Crystal  Symmetry  Case  Theory  Remark  Result  experiment
Ga4InP5  Imm2  -  DFT-PBE  -  a-axis lattice constant 3.952 Å; unit-cell edge length b 19.79 Å; unit-cell edge length c 5.595 Å; theoretical density 4.164 g/cm3; mean nearest-neighbour (NN) spacing 2.399 Å; shortest P nearest-neighbour distance 2.382 Å  -
In4SSeTe2  P3m1  -  DFT (LDA)  doubtful: it includes the strain energy of another functional's geometry  formation enthalpy -0.40 eV/atom  -
WZ InP  -  -  GW (G0W0 from PBE)  -  computed energy band gap 0.98 eV  InP (P63mc): band gap 1.42 eV (nanostructure, 300 K, photoluminescence)
Bi2GeSnTe5  P1  P1 configuration, 44% heteroatomic pairs  DFT-PBE  -  formation enthalpy -0.19 eV/atom  -
Ge7Si5  Cm  under biaxial strain of -3.6% in the (001) plane  GFN1-xTB (tight binding)  -  strain energy E_s 25.87 meV per atom; mean in-plane stress σ_∥ (positive = tensile) -5.032 GPa  -
AsIn2P  Cm  under biaxial strain of -0.8% in the (001) plane  DFT-PBEsol  -  strain energy E_s 1.372 meV per atom; mean in-plane stress σ_∥ (positive = tensile) -1.028 GPa  -
Cd3Mg2S5  R3m  -  PBE+SOC  doubtful: it includes the strain energy of another functional's geometry  formation enthalpy -0.97 eV/atom  -
Mg2O3Zn  Immm  +4.5% biaxial strain in (001), no Poisson relaxation  CHGNet 0.3.0+D3(BJ) (machine-learned potential)  -  strain energy E_s 40.28 meV per atom; mean in-plane stress σ_∥ (positive = tensile) 13.91 GPa  -
double perovskite Ba2CoMoO6  -  -  DFT-r2SCAN  -  mean atomic volume 13.1 A^3/atom  volume 13.22 Å³/atom (diffraction)
BaO6SrZr2  Pmm2  uniaxially strained by -1.5% along [001]  rigid-ion Morse (force field)  doubtful  mean atomic volume 14.4 A^3/atom  -
FeSbV  F-43m  -  PET-OMat-S (machine-learned potential)  -  polycrystalline longitudinal sound velocity 5.438 km s⁻¹; S-wave velocity of the polycrystalline material 2.791 km s⁻¹; Debye characteristic temperature from elastic data 368.2 K  -
KMo2O4  Fd-3m  -  DFT (LDA)  not the ground state; doubtful  density of states within about 0.4 eV of the Fermi energy 1.062 states/eV per atom; spin polarization near E_F 24.82 %  -
Sn  Pm-3m  -  DFT-PBE  -  mean atomic volume 29.5 A^3/atom  Sn (I41/amd): volume 27.06 Å³/atom (298 K, diffraction)
In4MgO8Zn  F-43m  -  DFT-PBE  -  a-axis lattice constant 9.036 Å; theoretical density 6.095 g/cm3; mean nearest-neighbour (NN) spacing 2.095 Å; shortest Zn nearest-neighbour distance 2.053 Å; longest Zn–neighbour distance in the first coordination sphere 2.053 Å  -
stannite CuGaS4Zn2  -  uniaxially strained by +1.5% along [001]  r2SCANh  -  computed smallest direct gap 2.549 eV  -
BaCdSn2  Amm2  -  DFT-PBEsol  -  formation enthalpy -0.29 eV/atom  -
SZn  P63mc  -  GLLB-SC  -  computed smallest direct gap 3.755 eV  SZn (β, F-43m): band gap 3.54 eV (300 K)
BiLi2NbO6  R3  -  PET-MAD-S 1.6 (machine-learned potential)  without LO-TO splitting  top zone-centre optical mode 789 cm⁻¹  -
ZrSi5N8  I-4  -  DFT (LDA)  -  mean atomic volume 10.3 A^3/atom  -
Al4Ga2N3Sb3  P3m1  -  rVV10  -  density of states within about 0.4 eV of the Fermi energy 0.311 states/eV per atom  -
CGe3SnTa3  Cm  -  DFT-r2SCAN  -  theoretical density 11.45 g/cm3; mean nearest-neighbour (NN) spacing 2.302 Å; a-axis lattice constant 6.329 Å; unit-cell edge length b 8.020 Å; unit-cell edge length c 5.315 Å; conventional-cell β 106.6 deg  -
YSc2InN4  R3m  -  DFT-PBE  -  bulk modulus B_0 177 GPa  -
B2CoMnNi2  Fmm2  -  DFT-r2SCAN  -  density of states within about 0.2 eV of the Fermi energy 0.591 states/eV per atom; spin polarization near E_F -27.09 %; largest local magnetic moment (spin contribution) 2.937 Bohr magnetons  -
BaN2Ti  P-6m2  -  DFT-PBEsol  doubtful: it relaxed to a cell whose proportions differ from the given one's by over 8%  density of states within about 0.2 eV of the Fermi energy 0.532 states/eV per atom; average v_F 2.830 10⁵ m/s; spin polarization near E_F 35.53 %; largest local magnetic moment (spin contribution) 0.815 Bohr magnetons  -